Computed values

At the SevenNet-l3i5 (machine-learned potential) level, FeCoNi2 (C2/m) shows a lowest optical phonon at the zone centre (negative if imaginary) of 127.5 cm⁻¹.
At the PW91 level, HfPbGe₂ (P4̄m2) shows a mean Fermi velocity of 3.904 10⁵ m/s.
According to DFT-LDA, ordered Ge₀.₂₅Si₀.₇₅ (Imm2) (ε_biax = +0.5% in the (010) plane) has an energy relative to the unstrained cell of 0.677 meV/atom and a mean in-plane stress, positive in tension of 1.086 GPa.
At the PBE+D3(BJ) level, AlB₃N₄ (Pmm2) (at p = 4 GPa) (remark: doubtful) shows a hole mass (harmonic mean over directions) of 1.157 m_e.
At the GGA-PBE level, WP (I41md) shows a density of states within about 0.2 eV of the Fermi level of 0.546 states/eV per atom and a mean Fermi velocity of 4.660 10⁵ m/s.
At the PET-OMAD-S+D3(BJ) (machine-learned potential) level, CdCl₂ (Fm3̄m) shows an energy relative to the R-3m structure of 183.3 meV/atom.
According to r2SCAN meta-GGA, Al5P3As2 (I-4m2) (-2.25% biaxial strain in the (110) plane) has a lattice constant a of 3.930 Å, a lattice constant c of 27.13 Å, a density of 2.996 g/cm³, a mean distance to the nearest neighbour of 2.383 Å, a shortest distance from Al to its first shell of neighbours of 2.366 Å and a longest distance from Al to its first shell of neighbours of 2.421 Å.
According to GGA-PBE, Ti₄Mo₄C₅ (Cm) (ε_biax = +2% in the (010) plane) has a volume of 12 Å³/atom.
According to GGA-PBEsol, PtSi (Pm-3m) (at 12 GPa) has a computed band gap of 0.0 eV. In the lab, PtSi (B31, Pnma) at ambient pressure shows a band gap of 0 eV (a metal, no gap).
According to SevenNet-0 (machine-learned potential), Nb₂RuIrO₈ (Cmmm) has a formation energy of -1.8 eV/atom.
At the PET-OMat-S (machine-learned potential) level, HfZr₂VN₄ (Pmm2) shows a bulk modulus of 234 GPa.
At the r2SCAN meta-GGA level, Cd2SSe (Pmn21) (+2.4% shear strain between [100] and [010]) shows a computed smallest direct gap of 1.382 eV.
According to GFN1-xTB (tight binding), ordered Ga₀.₅Al₀.₅P (Cm) (uniaxially strained by +1.2% along [010]) has a volume of 22 Å³/atom.
At the HSE06@PBE level, KN3 (P4/mmm) shows a computed smallest direct gap of 4.798 eV.
At the DFT-LDA level, Ag₂PdP₂O₇ (C2/c) (ε_biax = -2% in the (010) plane) (remark: doubtful: it relaxed to a cell whose proportions differ from the given one's by over 8%) shows a volume of 13 Å³/atom. When unstrained Ag2PdP2O7 (C2/c) is measured, the volume is 13.71 Å³/atom (293 K, diffraction).
According to PET-OMat-S (machine-learned potential), ZnCdAl (P4mm) (uniaxially strained by -2% along [110]) has a volume of 19 Å³/atom.
At the r2SCAN meta-GGA level, Ta₂O₅ (Pmmn) shows a hole mass (harmonic mean over directions) of 2.186 m_e.
At the r2SCAN meta-GGA level, SnGeSiO₆ (P2) shows a mean electron effective mass of 0.50 m_e.
At the PBE+U level, Sr₂CoAlO₅ (Ima2) shows a net magnetic moment of 0.0 μB/atom.
According to r2SCAN meta-GGA, rhombohedral BiFeO3 (R3c) has a largest spin moment on one atom of 3.747 μB. In the lab, BiFeO3 (R3c) shows an ordered moment of 4.11 μB (rhombohedrally distorted perovskite, single crystal, for Fe).
According to r2SCAN meta-GGA, CoAg₂Cu (P2/m) has a density of states within about 0.2 eV of the Fermi level of 0.405 states/eV per atom, a mean Fermi velocity of 6.551 10⁵ m/s, a spin polarisation near the Fermi level of -32.52 % and a largest spin moment on one atom of 1.932 μB.
According to MACE-MPA-0+D3(BJ) (machine-learned potential), ordered NaCl₀.₅Br₀.₅ (R3̄m) (ε_biax = +2% in the (101̄0) plane) has an energy relative to the unstrained cell of 2.582 meV/atom and a mean in-plane stress, positive in tension of 0.847 GPa.
According to GGA-PBEsol, a 2D form of ZnSeO₄ has a mean distance to the nearest neighbour of 1.778 Å, a height between the outermost atoms of 4.223 Å, a lattice constant a of 4.648 Å, a lattice constant b of 4.848 Å and a mean distance from the Se site to its 4 nearest neighbours of 1.769 Å.
At the GGA-PBE level, β-Ag2Te (P21/c) (+1.5% biaxial strain in the (001) plane) shows a volume of 24 Å³/atom. Experimentally, unstrained Ag2Te (P21/c) has a volume of 22.56 Å³/atom (297 K, diffraction).